First-principles data

Within PBEsol, Ca3Sr (space group Pm-3m, #221) is found to have a cell volume per atom of 43.3 Å3/atom.
rock-salt GeSe (space group Fm-3m, #225) was studied in PBE, where its cell volume per atom equals 22.9 Å3/atom. Experiment gives GeSe (Pnma) a volume of 22.57 Å³/atom (diffraction).
CoNi2Al3 (space group P2/m, #10) was studied in PBEsol, where its theoretical band gap equals 0.00 eV.
Within PBE, KBiTi2O6 (space group Amm2, #38) (on the lattice of KBiHf2O6) is found to have a theoretical minimum direct band gap of 2.857 eV. When unstrained K0.5Bi0.5TiO3 (alloy, P4mm) is measured, the optical gap is 3.01 eV (ceramic, direct, (αhν)^2 plot, UV-visible Tauc plot).
Sn2ZrTiO6 (space group Pmm2, #25) was studied in HSE03 (remark: doubtful: the step to a band edge, which was taken from another method's bands, may not hold here), where its theoretical band gap equals 2.58 eV.
A sheet of SnS2 (+4% biaxial strain in its plane) was studied in HSEsol, where its E_vac − E_VBM equals 7.64 eV.
WPtS4 (space group P-6m2, #187) (-2% biaxial strain in the (0001) plane) was studied in PBE+D3(BJ), where its theoretical band gap equals 0.00 eV.
Within PW91, In2Au2O3S3 (space group C2, #5) is found to have a harmonic mean of the directional hole effective masses of 0.806 mₑ.
CdSnS2 (space group R3m, #160) (-1.5% uniaxial strain along [1-100]) was studied in PBE+D3(BJ), where its harmonic mean of the directional hole effective masses equals 0.428 mₑ, its total energy per atom referenced to zero strain equals 0.676 meV atom⁻¹ and its uniaxial stress σ (positive in tension) equals -0.481 GPa.
Within r²SCAN, TaNbC2 (space group P-6) (at 2.5 GPa) is found to have a mean density of states in a window of roughly ±0.4 eV centred on EF of 0.464 states/eV per atom.
Within PBE, baddeleyite-type TiO2 (space group P21/c) (remark: doubtful) is found to have a conduction-band effective mass of 2.34 mₑ. Experiment gives TiO2 (anatase, I41/amd) an electron mass of 1 m_e (smallest effective mass, slightly oxygen-deficient).
Within GFN1-xTB (tight binding), Sn2SiGe3 (space group P3m1, #156) (+2% biaxial strain in the (0001) plane) is found to have a total energy per atom referenced to zero strain of 7.045 meV atom⁻¹ and an average in-plane stress (tensile positive) of 2.107 GPa.
Cu3TaSe4 (space group P-43m, #215) was studied in PET-OMAD-S (machine-learned potential), where its longitudinal sound velocity vl (polycrystalline) equals 3.136 km s⁻¹, its polycrystalline shear wave velocity equals 1.815 km s⁻¹ and its Debye temperature (elastic) equals 214.4 K.
body-centered tetragonal ZnO was studied in r2SCAN+rVV10, where its cell volume per atom equals 12.2 Å3/atom. In the lab, ZnO (P63mc) shows a volume of 11.80 Å³/atom (diffraction).
Within B3LYP, BaSrZrTiO6 (space group F-43m) (-2% biaxial strain in the (001) plane) is found to have a theoretical band gap of 4.25 eV.
AgAlSSe (space group R3m, #160) was studied in HSE06, where its theoretical minimum direct band gap equals 0.472 eV.
cubic ZnS (+4.5% shear strain between [110] and [001]) was studied in PBE, where its lowest optical phonon frequency at Γ (imaginary shown as negative) equals 257.9 cm^-1.
Fe2PtNi2 (space group R-3m, #166) was studied in EAM (force field), where its elastic tensor component C44 equals 42.87 GPa.
Within PBE, cotunnite-type CaH2 (space group Pnma) is found to have a cell volume per atom of 11.9 Å3/atom. Experiment gives CaH2 (Pnma) a volume of 12.23 Å³/atom (293 K, diffraction).
Within HSE06@PBE, SrPbZr2O6 (space group Pmm2, #25) (on the lattice of CaPbZr2O6) is found to have a theoretical minimum direct band gap of 4.917 eV.
HfAu2 (space group I4/mmm) was studied in PBEsol, where its cell volume per atom equals 17.9 Å3/atom.
LaBiAl2O6 (space group P42/mcm, #132) (at 8 GPa) was studied in HSEsol (remark: doubtful: the step to a band edge, which was taken from another method's bands, may not hold here), where its theoretical minimum direct band gap equals 4.400 eV.
Within HSE06@PBE, MgGeO3 (space group Cm, #8) is found to have a theoretical minimum direct band gap of 1.897 eV. Experimentally, MgGeO3 (Pbca) has an optical gap of 5.68 eV (polycrystal, 295 K, diffuse reflectance).
Within BLYP, VCr2AlO6 (space group R3, #146) (remark: not the ground state) is found to have a largest local spin magnetic moment μ_spin of 2.803 Bohr magnetons.
Within PET-OMAD-S+D3(BJ) (machine-learned potential), Ba2LaNbO6 (space group C2/m, #12) is found to have a cell volume per atom of 15.7 Å3/atom. Experiment gives Ba2LaNbO6 (C2/m) a volume of 16.10 Å³/atom (diffraction).
Within PBE0, InBAl2P4 (space group Pm) (on the lattice of InBAl2As4) is found to have a theoretical minimum direct band gap of 2.330 eV.
InGa2N3 (space group P3m1, #156) (+2% biaxial strain in the (0001) plane) was studied in PBE+D3(BJ), where its theoretical band gap equals 0.56 eV.
Within PBE, ScV5Ge5 (space group C2/m, #12) is found to have an E_form of -0.42 eV per atom.
Within LDA, an atomically thin sheet of HfSnS4 is found to have a theoretical band gap of 0.23 eV.
Within r²SCAN, SrHfI2 (space group P-3m1) (remark: doubtful: it includes the strain energy of another functional's geometry) is found to have an E_form of -0.50 eV per atom.
Cr3AlB4 (space group Pmmm, #47) (+1.5% uniaxial strain along [010]) was studied in PBEsol, where its mean density of states in a window of roughly ±0.2 eV centred on EF equals 0.484 states/eV per atom, its total energy per atom referenced to zero strain equals 2.925 meV atom⁻¹ and its uniaxial stress σ (positive in tension) equals 7.466 GPa.
W4SeS7 (space group Cm, #8) (-3.6% biaxial strain in the (100) plane, other dimensions held) was studied in GFN1-xTB (tight binding) (remark: doubtful), where its conduction-band effective mass equals 0.55 mₑ.